DFT results

Q: What does rev-vdW-DF2 give for C₅Ge₂Sn₅ (P3m1, #156)?
A: The ΔEf is 1.18 eV atom⁻¹.

Task: estimate the PET-OMat-S (machine-learned potential) result for altaite (PbTe).
Answer: ΔEf -0.41 eV atom⁻¹
In the lab, it shows a formation enthalpy of -70.6 kJ/mol (at 298 K).

Q: What does GGA-PBE give for ordered W₀.₄Mo₀.₆N (P6̄m2, #187) (+0.8% [0001] uniaxial strain)?
A: The volume is 10.3 Å3/atom.

Q: What does GW (G₀W₀@PBE) give for Sr2TiSnO6 (P4/mmm)?
A: The computed VBM–CBM gap is 4.64 eV.

Task: estimate the r²SCAN result for ordered Hf₀.₈Ti₀.₂N (I4/mmm, #139) (biaxial ε∥ = +0.5%, (001) plane).
Answer: near-Fermi-level density of states (DOS, window half-width ≈ 0.2 eV) 0.341 states/eV per atom, ΔE vs. the undeformed cell 1.066 meV/atom and mean in-plane stress σ∥ (positive = tensile) 3.180 GPa

Q: What does MACE-MPA-0 (machine-learned potential) give for FeMoP₂ (P3̄m1, #164)?
A: The bulk elastic modulus is 219 GPa.

Q: What does GGA-PBE give for C₆Si₅Sn (Cm, #8)?
A: The average electron effective mass is 0.30 mₑ.

Task: estimate the GGA-PBEsol result for NbTaC2 (R3m).
Answer: near-Fermi-level density of states (DOS, window half-width ≈ 0.2 eV) 0.428 states/eV per atom, Fermi-surface average of vF 5.414 10⁵ m/s, free-carrier plasma energy averaged over all directions 5.463 eV, Drude plasma frequency for light polarized in the basal plane 5.452 eV, c-axis unscreened plasma energy 5.484 eV and ⟨ρλ⟩ (orientational average) 10.62 10⁻¹⁶ Ω m²